DFT results

formula; space group; case; functional; remark; calculated band gap [eV]; experiment
Pb2InO3F; P4/nmm; -; HSE06; -; 2.96; -
calcium diiodide (CaI₂); P6̄2m; -; DD-RSH-CAM+SOC; -; 4.40; CaI2 (P-3m1): band gap = 6.0 eV
Ca₄H₆BrCl; C2/m; ε_biax = +1.5% in the (010) plane; r2SCAN+D3(BJ); -; 2.10; -
Mg2NbPd3; P4/mmm; +2% biaxial strain in the (100) plane, other dimensions held; HSE06; -; 0.00; -
Ag₂ZnGeTe₄; I4̄2m; -; HSEsol; doubtful; 0.35; -
BeHg₂Se₃; Cmc2₁; -; LDA; -; 0.16; -
Rb₄ClBr₃; Pm3̄m; +2.4% strain applied along the [110] axis; DD-RSH-CAM; -; 7.84; -
Co₂MnAl; P4/mmm; -; HSE12s; -; 0.00; -
Mo₃Ru₄Al; Cmmm; -; AM05; -; 0.00; -
ScTlSe₂; P6₃/mmc; lattice fixed to that of YTlSe₂; DD-RSH-CAM; -; 1.46; -
SrZnBiH; P3m1; -; DD-PBE0; -; 0.77; -
Hg₃SSe₂; Imm2; lattice fixed to that of Cd₃SSe₂; HSE06; -; 0.00; -
CaMgSe₂; P4̄m2; -; r2SCAN; -; 3.10; -
Ca₃S₂Se; Immm; -; r2SCAN0; -; 4.17; -
GaAl₃N₄; P4̄m2; ε_biax = -3.6% in the (001) plane, all other strains zero; OFR2; -; 3.22; Al0.75Ga0.25N (alloy, wurtzite, P63mc): band gap = 5.25 eV (film, 300 K, deep-UV photoluminescence)
cubic trilithium bismuthide; Fm3̄m; -; HSE06; -; 0.84; band gap = 0.7 eV (thermal gap)
PdAuPtSn₂; P3m1; -; LDA; -; 0.00; -
Nb6PtAg; Pm-3; -; HSE12s+SOC; -; 0.00; -
scheelite-type barium tungsten oxide; I4₁/a; I41/a starting geometry; HSE06; -; 6.26; -
V₃GeS₈; Immm; -; PBEsol; -; 0.00; -
Ca₃Zn₃BiAs₂H₃; R3; -; DD-RSH-CAM; -; 1.89; -
ScPt₂Ni; Cmmm; -; r2SCAN+rVV10; -; 0.00; -
TiCu₄Al₃; I4/mmm; -; HSE06; doubtful: it relaxed to a cell whose proportions differ from the given one's by over 8%; 0.00; -
quartz-type aluminium arsenate; -; -; DD-RSH-CAM; -; 9.41; -
AuGaTe₂; P1; ε_biax = -1% in the (001) plane; M08-SO; -; 2.52; -
Cs2SeCl4Br2; I4/mmm; -3% biaxial strain in the (001) plane; TASK; -; 2.81; -
cadmium(II) oxide (CdO); R3m; -; HSE06; -; 1.08; CdO (Fm-3m): optical gap = 2.3 eV (direct)
ScSbSe; P4/nmm; +3% strain applied along the [001] axis; LDA; -; 0.00; -
Sc2ZrCu3; P4/mmm; -; HSEsol; -; 0.00; -
BaLu2O3; P-3m1; -; AM05+U+SOC; -; 0.00; -
lanthanum fluoroselenide (LaSeF); P6₃/mmc; -; HISS+SOC; -; 2.85; band gap = 2.81 eV (powder, diffuse reflectance)
TlHF₂; R3̄m; -; HSE06; -; 4.80; -